Simulation summary

With PET-OMat-S (machine-learned potential), we obtain for Sr2AlNbO6 (space group Fm-3m) (+3% biaxial strain in the (001) plane, other dimensions held) an energy relative to the unstrained cell of 23.95 meV/atom and a mean in-plane stress, positive in tension of 9.626 GPa.

Calculations on SrRuN3 (space group Cmcm) with PBEsol+DMFT yield a largest lasting moment of a d shell in the paramagnet of 0.049 μB, a largest instantaneous moment of a d shell of 1.578 μB and a mass enhancement of the quasiparticles of 1.075.

Calculations on Al1 Ge1 In2 La6 (space group No. 22) with r²SCAN yield a volume of 30.6 Å³/atom.

Calculations on Co5 Mo1 Ta6 (space group No. 71) with r²SCAN (remark: not the ground state) yield a volume of 14.9 Å³/atom.

Calculations on A15 V3Ge (space group Pm-3n) with LDA+SOC yield a density of states within about 0.2 eV of the Fermi level of 1.607 states/eV per atom.

Calculations on Co2 Ir1 Nb1 (space group No. 225) with PBEsol yield a net magnetic moment of 0.48 μB/atom.

Calculations on Cs3 O4 Ta1 (space group No. 121) with LDA yield a volume of 25.3 Å³/atom.

With HSE06, we obtain for As1 Mg1 Pb2 Sb1 (space group No. 36) a computed smallest direct gap of 0.581 eV.

Calculations on LaLuNi4Ga2 (space group P-6m2) with PBEsol (remark: without LO-TO splitting) yield a highest zone-center phonon frequency of 251 cm-1.

With mBEEF, we obtain for Ge2 Sb2 Sr1 (space group No. 166) a volume of 28.0 Å³/atom.

Calculations on Ge1 In2 O7 Sn1 (space group No. 8) with r²SCAN yield a volume of 13.8 Å³/atom.

Calculations on MnGaSi (space group Pnma) with r²SCAN (remark: doubtful) yield a hole mass (harmonic mean over directions) of 1.185 m_e.

Calculations on Al1 As1 In4 Sb4 (space group No. 119) with HSE06 yield a computed smallest direct gap of 0.514 eV.

Calculations on Al3 Cu2 Hf1 Ni1 Sc2 (space group No. 38) (+3.6% (001) biaxial strain) with PBEsol yield a density of states within about 0.2 eV of the Fermi level of 0.677 states/eV per atom, an energy relative to the unstrained cell of 22.50 meV/atom and a mean in-plane stress, positive in tension of 5.994 GPa.

Calculations on NaAlSe2 (space group I-42d) (-1.6% uniaxial strain along [110]) with HSE06 yield a volume of 26.4 Å³/atom. In experiments on unstrained NaAlSe2 (C2/c), the volume is 24.88 Å³/atom (diffraction).

With EAM (force field), we obtain for PtCo3Ni (space group R3m) a bulk modulus of 182 GPa.

Calculations on Ca1 Cr1 Mn1 P2 (space group No. 119) with PBEsol yield a density of states within about 0.2 eV of the Fermi level of 0.576 states/eV per atom, a spin polarisation near the Fermi level of -1.70 % and a largest spin moment on one atom of 1.615 μB.

Calculations on S7 Se1 Sn3 V1 (space group No. 156) (-1% (0001) biaxial strain) with rVV10 yield a volume of 22.5 Å³/atom.

With HISS, we obtain for N2 Na2 Ti1 (space group No. 164) a density of states within about 0.2 eV of the Fermi level of 0.166 states/eV per atom, a shear modulus (Hill average) of 20.98 GPa, a Young's modulus (Hill average) of 53.73 GPa, an elastic constant C11 of 199.1 GPa, an elastic constant C12 of 52.31 GPa and an elastic constant C13 of 5.34 GPa.

Calculations on Mn3 Pd1 Ti4 (space group No. 123) (ε_[110] = +1.6%, uniaxial) with TASK (remark: doubtful) yield a density of states within about 0.2 eV of the Fermi level of 0.822 states/eV per atom, a spin polarisation near the Fermi level of -45.76 % and a largest spin moment on one atom of 3.535 μB.

With B1WC, we obtain for FrCsNaSb (space group P-3m1) a computed smallest direct gap of 1.076 eV.

With r²SCAN, we obtain for B2 lanthanum monoarsenide a formation energy of -1.45 eV/atom. As measured, LaAs (NaCl structure, Fm-3m) has a formation enthalpy of -73 kcal/mol, or -1.58 eV/atom.

Calculations on B2 Ca1 F2 O3 (space group No. 157) with HSE06 yield a volume of 9.5 Å³/atom.

Calculations on Ag2 Cl6 Li1 P1 (space group No. 146) (-1% (0001) biaxial strain) with EV93 yield a computed band gap of 3.13 eV.